{"formula": "LaPdAgGa2", "sg": "I-4m2", "xc": "SevenNet-l3i5 (machine-learned potential)", "formation energy [eV per atom]": -0.62}
{"formula": "La2PtS", "sg": "R-3m", "xc": "PBEsol", "theoretical band gap [eV]": 0.00}
{"formula": "WSSe", "sg": "R3m", "case": "+1.5% (0001) biaxial strain, out-of-plane dimension fixed", "xc": "HSE06+D3(BJ)", "theoretical smallest direct gap [eV]": 2.171, "energy relative to the unstrained cell [meV/atom]": 7.404, "mean in-plane stress, positive in tension [GPa]": 4.523, "observed": "WSSe (alloy, P63/mmc): optical gap = 1.77 eV (1 layer, micro-photoluminescence peak)"}
{"formula": "Cd3Zn3S2Te4", "sg": "Cm", "case": "+1.5% (001) biaxial strain, out-of-plane dimension fixed", "xc": "Stillinger-Weber (force field)", "lowest optical phonon at the zone centre (negative if imaginary) [cm⁻¹]": 51.65}
{"formula": "Lu3InC2F4", "sg": "Cm", "xc": "PET-MAD-S 1.6 (machine-learned potential)", "remark": "without LO-TO splitting", "highest zone-center phonon frequency [cm⁻¹]": 602}
{"formula": "NaS2F2", "sg": "C2/m", "xc": "r2SCAN+rVV10", "volume [Å³ per atom]": 15.8}
{"formula": "body-centered tetragonal zinc oxide", "xc": "PET-OMat-S (machine-learned potential)", "remark": "doubtful", "mean lattice thermal conductivity at 300 K [W/(m K)]": 24.61, "lattice thermal conductivity across the c axis at 300 K [W/(m K)]": 23.67, "lattice thermal conductivity along the c axis at 300 K [W/(m K)]": 26.49, "mean lattice thermal conductivity at 300 K with a single isotope of each element [W/(m K)]": 26.20, "observed": "ZnO (P63mc): thermal conductivity = 60 W/(m K) (300 K), thermal conductivity = 54 W/(m K) (single crystal, along c, 300 K); ZnO (wurtzite, P63mc): thermal conductivity = 60 W/(m K) (in the basal plane)"}
{"formula": "Ba2CaSr3F6", "sg": "C2/m", "xc": "PBEsol", "bulk modulus [GPa]": 39}
{"formula": "Pb5Si2C", "sg": "P3m1", "xc": "SevenNet-0 (machine-learned potential)", "volume [Å³ per atom]": 28.0}
{"formula": "ordered Hg0.4Zn0.6S0.4Te0.6", "sg": "Imm2", "case": "+1% strain applied along the [100] axis", "xc": "HSE06", "volume [Å³ per atom]": 27.6}
{"formula": "Cu2ZnBr4", "sg": "P-42m", "case": "at 3 GPa", "xc": "HSE06", "theoretical smallest direct gap [eV]": 2.853}
{"formula": "ordered Hf0.2Zr0.8", "sg": "Immm", "case": "(010) plane strained biaxially by +1%", "xc": "HSE06", "density of states within about 0.2 eV of the Fermi level [states/eV per atom]": 0.603, "energy relative to the unstrained cell [meV/atom]": 2.984, "mean in-plane stress, positive in tension [GPa]": 2.040}